Formula; Symmetry; Case; Theory; Result; lab value
Hf3SnO8; I-42m, tetragonal; +2.4% biaxial strain in the (001) plane; HSE06 hybrid DFT; theoretical minimum direct energy gap 5.125 eV; -
seleninyl difluoride; Pca21, orthorhombic; at 8 GPa; HSE06+D3(BJ); theoretical minimum direct energy gap 4.849 eV; -
cadmium germanium diphosphide; I-42d, tetragonal; on the lattice of CdGeAs2; HSE06 hybrid DFT; theoretical minimum direct energy gap 0.860 eV; unstrained CdGeP2 (chalcopyrite, I-42d): band gap = 1.72 eV (298 K, direct)
Mg2OS; Pmmn, orthorhombic; at 2 GPa; mBJ; theoretical minimum direct energy gap 4.769 eV; -
α-calcium difluoride; -; +3.38% shear strain between [110] and [001]; DFT (PBEsol); theoretical minimum direct energy gap 7.490 eV; unstrained CaF2 (Fm-3m): smallest direct gap = 12.1 eV (far-UV reflectance)
InAl3As2Sb2; R3m, rhombohedral; at 1.5 GPa; PBEsol+SOC; theoretical minimum direct energy gap 0.273 eV; -
LiBSnO4; I-4; -; DD-RSH-CAM; theoretical minimum direct energy gap 6.943 eV; -
BeHgZn2Te4; P-4m2, tetragonal; -; DD-r²SCANH; theoretical minimum direct energy gap 1.905 eV; -
In2Ga3As5; I-4m2; -; r²SCANh; theoretical minimum direct energy gap 0.929 eV; Ga0.6In0.4As (alloy, F-43m): band gap = 0.9 eV (polycrystal, direct, n-type, extrapolated to 0 K, optical absorption)
LaBrI2; Cmcm; -1.5% biaxial strain in the (010) plane; B3PW91; theoretical minimum direct energy gap 3.686 eV; -
CdHg2ZnS4; I-42m, tetragonal; -; r²SCAN+rVV10+SOC; theoretical minimum direct energy gap 0.749 eV; -
K2CdSnS4; I-42m, tetragonal; -; r2SCAN meta-GGA; theoretical minimum direct energy gap 2.737 eV; -
Zn2Ga3AlO8; R-3m, rhombohedral; +3% biaxial strain in the (0001) plane; WC; theoretical minimum direct energy gap 2.537 eV; -
GeBiTe2Se; C2, monoclinic; +0.5% biaxial strain in the (001) plane; HSE06+D3(BJ); "theoretical minimum direct energy gap 0.442 eV; total energy per atom referenced to zero strain 0.372 meV per atom; mean in-plane stress σ_∥ (positive = tensile) 0.397 GPa"; -
YCuMo2O8; P-1, triclinic; -; evGW0@r²SCAN; theoretical minimum direct energy gap 1.945 eV; -
silicon(IV) bromide; I-42m, tetragonal; -; DFT-LDA; theoretical minimum direct energy gap 3.886 eV; -
Sn2BO3Br; P321, trigonal; -; HSE06 hybrid DFT; theoretical minimum direct energy gap 3.557 eV; -
CsLiAuBi; Ama2, orthorhombic; -; r2SCAN meta-GGA; theoretical minimum direct energy gap 0.467 eV; -
double perovskite Ba2ScNbO6; -; at 16 GPa; DFT (PBEsol); theoretical minimum direct energy gap 2.890 eV; -
Ga7As6N; I-4m2, tetragonal; -; HSE06 hybrid DFT; theoretical minimum direct energy gap 0.924 eV; -
ClI; P21/c, monoclinic; -; rVV10; theoretical minimum direct energy gap 0.738 eV; -
diyttrium trisulfide; R-3c, rhombohedral; -; DD-r²SCANH; theoretical minimum direct energy gap 4.238 eV; Y2S3 (monoclinic, P21/m): band gap = 2.58 eV
arsenopyrite-type iridium dinitride; -; -; GLLB-SC; theoretical minimum direct energy gap 1.261 eV; -
elemental phosphorus; Amm2, orthorhombic; +2% biaxial strain in the (001) plane; revPBE0; theoretical minimum direct energy gap 2.423 eV; unstrained P (Cmce): band gap = 0.32 eV (absorption edge from polarised infrared reflection)
MgAg2SiSe4; I-42m, tetragonal; -1.5% uniaxial strain along [001]; HSE06 hybrid DFT; "theoretical minimum direct energy gap 1.833 eV; total energy per atom referenced to zero strain 0.588 meV per atom; uniaxial stress σ (positive in tension) -0.488 GPa"; -
In4PAsSb2; Pmm2; +0.5% biaxial strain in the (001) plane; HSE06 hybrid DFT; theoretical minimum direct energy gap 0.358 eV; -
Pb4SSe2Te; P2/m, monoclinic; +1.6% biaxial strain in the (001) plane; HSE06 hybrid DFT; theoretical minimum direct energy gap 0.639 eV; -
indium(II) telluride; R-3m, rhombohedral; -2.4% biaxial strain in the (0001) plane, other dimensions held; optB88-vdW; theoretical minimum direct energy gap 0.563 eV; unstrained InTe (tetragonal TlSe-type, I4/mcm): band gap = 0.4 eV (77 K, scanning tunnelling spectroscopy)
Al2Se5; I4/m, tetragonal; -2% uniaxial strain along [100]; r²SCAN+D4; theoretical minimum direct energy gap 2.084 eV; -
AuAlSe2; I-42d, tetragonal; -; DD-r²SCANH; theoretical minimum direct energy gap 1.270 eV; -
NaCl-type magnesium selenide; -; +5.4% shear strain between [110] and [001]; evGW@r²SCAN; theoretical minimum direct energy gap 4.176 eV; unstrained MgSe (zinc blende, F-43m): band gap = 4.05 eV (300 K)
In3GaAl2N6; P3m1, trigonal; +2.4% biaxial strain in the (0001) plane; AM05; theoretical minimum direct energy gap 0.609 eV; -